Computed values

Sr2MgWO6 (Fm-3m) by r2SCAN meta-GGA -> shear modulus 93.4 GPa, Young's modulus 231 GPa
monoclinic ordered ZnSnSb1.5P0.5 (C2, no. 5) by r²SCAN+rVV10 -> shear modulus 30 GPa, Young's modulus 77 GPa
triclinic antimony thiophosphate (P-1, no. 2) by r²SCAN+rVV10 -> shear modulus 6 GPa, Young's modulus 15 GPa
orthorhombic nickel sulfate (Cmcm, no. 63) by r²SCAN+U -> shear modulus 59 GPa, Young's modulus 146 GPa
BaSb2Se4 (P21/c) by r2SCAN meta-GGA -> shear modulus 13 GPa, Young's modulus 33 GPa
alpha-magnesium antimonide by r2SCAN meta-GGA -> shear modulus 19 GPa, Young's modulus 51 GPa [measured: shear modulus 15.7 GPa (resonant ultrasound spectroscopy), Young's modulus 41 GPa (approximate value)]
(SOF3)(AsF6) (Pnma) by r²SCAN+rVV10 -> shear modulus 8 GPa, Young's modulus 21 GPa
monoclinic zirconium trisulfide (P2_1/m, no. 11) by r²SCAN+U+rVV10 -> shear modulus 26 GPa, Young's modulus 65 GPa
rhombohedral Ti4C3N (R-3m, no. 166) by r2SCAN meta-GGA -> shear modulus 211 GPa, Young's modulus 502 GPa
trigonal HfCu2P2 (P-3m1, no. 164) by r2SCAN meta-GGA -> shear modulus 70 GPa, Young's modulus 180 GPa
orthorhombic Mn5Ga2B2 (Cmce, no. 64) by r2SCAN meta-GGA -> shear modulus 78 GPa, Young's modulus 193 GPa
cubic Sc3HgN (Pm-3m, no. 221) by r2SCAN meta-GGA -> shear modulus 95 GPa, Young's modulus 225 GPa
tetragonal KMn2N2 (I4/mmm, no. 139) by r2SCAN meta-GGA -> shear modulus 23 GPa, Young's modulus 60 GPa
orthorhombic W2Si (Fddd, no. 70) by r2SCAN meta-GGA -> shear modulus 162 GPa, Young's modulus 412 GPa
cubic MgZnSn (F-43m, no. 216) by r2SCAN meta-GGA -> shear modulus 30 GPa, Young's modulus 78 GPa
tetragonal CaPt2In7 (I4/mmm, no. 139) by r²SCAN+rVV10 -> shear modulus 35 GPa, Young's modulus 91 GPa
hexagonal Ca3Ni7B2 (P6_3/mmc, no. 194) by r2SCAN meta-GGA -> shear modulus 59 GPa, Young's modulus 150 GPa
trigonal Mg2Al2Se4S (P-3m1, no. 164) by r2SCAN meta-GGA -> shear modulus 18 GPa, Young's modulus 44 GPa
CaB2C6 (P6/mmm) by r2SCAN meta-GGA -> shear modulus 82 GPa, Young's modulus 206 GPa
Pd5Au7 (C2/m) by r2SCAN meta-GGA -> shear modulus 39 GPa, Young's modulus 108 GPa
rhombohedral ordered Mg0.5Hg0.5Te (R3m, no. 160) by r²SCAN+rVV10 -> shear modulus 13 GPa, Young's modulus 35 GPa
L12 Fe3Ge by r2SCAN meta-GGA -> shear modulus 74 GPa, Young's modulus 194 GPa
orthorhombic TlLa3O6 (Cmc2_1, no. 36) by r2SCAN meta-GGA -> shear modulus 44 GPa, Young's modulus 117 GPa
elpasolite cesium sodium yttrium chloride by r²SCAN+rVV10 -> shear modulus 14 GPa, Young's modulus 36 GPa
chalcopyrite CdGeP2 (I-42d) by r²SCAN+rVV10 -> shear modulus 39 GPa, Young's modulus 99 GPa
Ti5S2 (C2/c) by r2SCAN meta-GGA -> shear modulus 60 GPa, Young's modulus 158 GPa
SrLaO2(O2) (Cm) by r2SCAN meta-GGA -> shear modulus 27 GPa, Young's modulus 71 GPa
rocksalt strontium sulfide (Fm-3m, no. 225) by r2SCAN meta-GGA -> shear modulus 35 GPa, Young's modulus 86 GPa
tetragonal SrCuSeF (P4/nmm, no. 129) by r2SCAN meta-GGA -> shear modulus 29 GPa, Young's modulus 75 GPa
CdIn4Sb4Se (R3m) by r²SCAN+rVV10 -> shear modulus 21 GPa, Young's modulus 54 GPa
Fe5Pd7 (C2/m) by r2SCAN meta-GGA -> shear modulus 55 GPa, Young's modulus 150 GPa
tetragonal Ba5Bi3O (I4/mcm, no. 140) by r²SCAN+rVV10 -> shear modulus 20 GPa, Young's modulus 49 GPa